Calculated properties

Compound & Symmetry & Method & Remark & Result & experimental value \\
\hline
GdRh & Pm-3m & B3LYP & - & spin moment of Gd 7.10 μB; spin moment of Rh 0.43 μB & - \\
C40 CrSi2 & P6222 & revTPSS & - & volume 11.6 Å³ per atom & volume = 12.02 Å³/atom (diffraction) \\
SmCsGeSe₄ & #19 & r²SCAN+D3 & 4f levels left out & calculated least direct gap 2.12 eV & band gap = 2.2 eV (orthorhombic) \\
Mn2O3 & Pbca & r²SCANh & - & lattice constant a 9.387 Å; lattice constant b 9.444 Å; lattice constant c 9.358 Å & a = 9.408, b = 9.449, c = 9.374 Å (2 K, neutron powder diffraction, on the paper's own axes) \\
EuKSiS₄ & #4 & LAK & - & volume 25.9 Å³ per atom & volume = 24.64 Å³/atom (170 K, diffraction) \\
pentaniobium trisilicide (Nb₅Si₃) & #140 & optB88-vdW & - & lattice constant a 6.610 Å; lattice constant c 11.928 Å & a = 6.583 Å (α, tetragonal) \\
cubic perovskite potassium manganese fluoride & #221 & DFT (PBE) & - & isotropic shear modulus 25.9 GPa; isotropic Young's modulus 67.8 GPa; isotropic Poisson's ratio 0.309; elastic constant C11 99.9 GPa; elastic constant C12 38.7 GPa; elastic constant C13 38.7 GPa & shear modulus = 32.5 GPa (VRH average of elastic constants of Aleksandrov et al.), Poisson's ratio = 0.294 (perovskite, single crystal, 298 K, Hill average of single-crystal constants, ultrasonic pulse), C11 = 115.3 GPa (perovskite, 293 K, sound velocity), C12 = 40.5 GPa (cubic, single crystal, Brillouin scattering) \\
tungsten oxytetrafluoride (WOF₄) & #2 & BEEF-vdW, with its ensemble's spread & - & formation energy -2.68 eV per atom & WOF4 (C2/m): formation enthalpy = -1407 kJ/mol (298 K) \\
orthorhombic heptachromium tricarbide & - & HSE06+D3 & - & formation energy 0.27 eV per atom & formation enthalpy = -149.2 kJ/mol (298 K, adiabatic oxygen combustion calorimetry) \\
Ti₂CS MAX phase & - & r²SCAN, Reuss's bound at 300 K & - & bulk modulus 181 GPa & bulk modulus = 145 GPa (sound velocities) \\
galena (PbS) & Fm-3m & DFT (PBE) & without LO-TO splitting & highest zone-center phonon frequency 42 cm⁻¹ & highest zone-centre phonon = 65.04 cm⁻¹ (300 K, zone-centre TO phonon) \\
Y-211 (Y211) & - & HSEsol & - & formation energy -2.93 eV per atom & formation enthalpy = -2660 kJ/mol (orthorhombic Pnma, 298 K, dissolution calorimetry) \\